Calculated properties

## chromic bromide (CrBr₃), sheet
PW91 results
ionization potential: 6.37 eV

## Mn2CoNiGe2 (space group P-6m2)
DFT (r2SCAN) results
remark: doubtful: it includes the strain energy of another functional's geometry
heat of formation: -0.22 eV per atom

## Ti₂SSe₂Te (space group No. 156)
r²SCAN+D3(BJ) results
volume per atom: 22.8 A^3/atom

## GaMnGe (space group No. 129), biaxially strained by +0.5% in the (100) plane
PET-OMat-S (machine-learned potential) results
strain energy per atom: 0.338 meV/atom
average in-plane normal stress (+ tensile, − compressive): 0.722 GPa

## ScGa2AlS6 (space group R3)
PET-MAD-S 1.6 (machine-learned potential) results
remark: without LO-TO splitting
ω_max(Γ): 372 cm-1

## mercury(II) sulfide (HgS) (space group No. 186), +2.25% (0001) biaxial strain, out-of-plane dimension fixed
Stillinger-Weber (force field) results
lowest q = 0 optical phonon frequency ν_opt (minus sign if imaginary): 38.11 cm-1

## molybdenum sulfoselenide (MoSeS) (space group No. 164), biaxially strained by +1.6% in the (0001) plane
GFN1-xTB (tight binding) results
remark: doubtful: it relaxed to a cell whose proportions differ from the given one's by over 8%
directional harmonic mean hole mass ⟨1/mh*⟩⁻¹: 1.289 m_e
strain energy per atom: 5.046 meV/atom
average in-plane normal stress (+ tensile, − compressive): 2.587 GPa

## Mn₃Ti₅Li₄O₁₆ (space group No. 8)
PBE+U results
cell length a: 10.59 Å
unit-cell parameter b: 5.873 Å
unit-cell parameter c: 9.658 Å
interaxial angle β in the conventional cell: 92.10 deg

## Hf2AuCuSi4 (space group P-4m2), +1.6% biaxial strain in the (110) plane
DFT (PBEsol) results
remark: doubtful
strain energy per atom: 7.065 meV/atom

## NiPdSi₄ (space group No. 166)
MACE-MPA-0 (machine-learned potential) results
remark: doubtful: it relaxed to a cell whose proportions differ from the given one's by over 8%
lowest q = 0 optical phonon frequency ν_opt (minus sign if imaginary): 30.76 cm-1

## fcc cobalt metal
DFT (PBEsol) results
remark: doubtful
C12: 190.3 GPa
experiment: C12 = 160 GPa (298 K)

## C14 Laves phase Fe₂Ti (space group No. 194), uniaxially strained by +1% along [112̄0]
MACE-MPA-0 (machine-learned potential) results
strain energy per atom: 0.718 meV/atom
uniaxial stress σ (positive in tension): 1.792 GPa

## AlTiN₂ (space group No. 115)
WC results
volume per atom: 11.3 A^3/atom

## NbTi3C2Si2 (space group Pmm2)
DFT-LDA results
DOS within ~0.2 eV of EF: 0.661 states/eV per atom

## cubic perovskite lead(II) zirconate, optimized from Pm-3m input geometry
SevenNet-0 (machine-learned potential) results
heat of formation: -2.41 eV per atom

## ZrSi3O8 (space group C2/m)
GLLB-SC results
directional harmonic mean hole mass ⟨1/mh*⟩⁻¹: 1.720 m_e

## ordered Ta₀.₅Nb₀.₅C (space group No. 25)
SCAN results
DOS within ~0.2 eV of EF: 0.777 states/eV per atom
Fermi-surface average of vF: 3.628 10⁵ m/s

## aluminium orthophosphate (AlPO₄) (space group No. 82)
SevenNet-0 (machine-learned potential) results
heat of formation: -2.71 eV per atom
experiment: AlPO4 (hexagonal, P3121): formation enthalpy = -1734 kJ/mol (298.15 K)

## Cr2IBr5, sheet, +1% biaxial strain in its plane
r²SCAN+rVV10 results
remark: doubtful
electron affinity: 4.69 eV

## B2 iron monoaluminide, at 2.5 GPa
PBE+D2 results
net magnetization: 0.33 Bohr magnetons per atom

## AZTS (Ag₂ZnSnS₄) (space group No. 121), biaxially strained by +0.8% in the (100) plane
DFT (PBEsol) results
strain energy per atom: 0.442 meV/atom
average in-plane normal stress (+ tensile, − compressive): 0.422 GPa

## PbZr3O4F6 (space group Fm-3m), -1.5% biaxial strain in the (001) plane
DFT (PBEsol) results
crystallographic density Dx: 6.854 g/cm^3
average nearest-neighbor distance ⟨dNN⟩: 2.163 Å
minimum first-shell distance around Pb: 2.511 Å
longest Pb–neighbour distance in the first coordination sphere: 2.511 Å
εzz (z normal to the (001) plane): 1.582 %

## CSi₂O₆ (space group No. 5)
DFT (PBE) results
heat of formation: -2.12 eV per atom

## GaAlPSb (space group P3m1)
MACE-MPA-0 (machine-learned potential) results
C44: 27.19 GPa

## PbCaNb2O6 (space group P4/mmm)
DFT (PBEsol) results
DOS within ~0.2 eV of EF: 0.329 states/eV per atom

## zinc tin nitride (ZnSnN₂) (space group No. 187), keeping the ZnGeN₂ lattice
PBE+D3(BJ) results
DOS within ~0.2 eV of EF: 0.226 states/eV per atom

## Zn₃Mn₂Li₃ (space group No. 99)
DFT (PBEsol) results
DOS within ~0.2 eV of EF: 0.655 states/eV per atom
electron spin polarization in an energy window around EF: -44.05 %
largest atomic spin magnetic moment: 3.582 μB

## Zn₆HgCdS₈ (space group No. 156)
PET-MAD-S 1.6 (machine-learned potential) results
volume per atom: 21.0 A^3/atom

## Rh₂PdO₄ (space group No. 227), keeping the CuRh₂O₄ lattice
DFT-LDA results
remark: doubtful
DOS within ~0.4 eV of EF: 0.800 states/eV per atom

## CuKH₂O₂ (space group No. 38)
WC results
remark: doubtful
DOS within ~0.2 eV of EF: 0.096 states/eV per atom

## HfZrTi2O8 (space group Pm), +3% uniaxial strain along [010]
DFT-LDA results
calculated smallest direct gap: 2.824 eV

## Al₃Ru₂Ti₃ (space group No. 25), uniaxial ε_[100] = +1.6%, ε⊥ = 0
DFT (PBEsol) results
DOS within ~0.2 eV of EF: 0.857 states/eV per atom
electron spin polarization in an energy window around EF: -3.78 %
largest atomic spin magnetic moment: 0.208 μB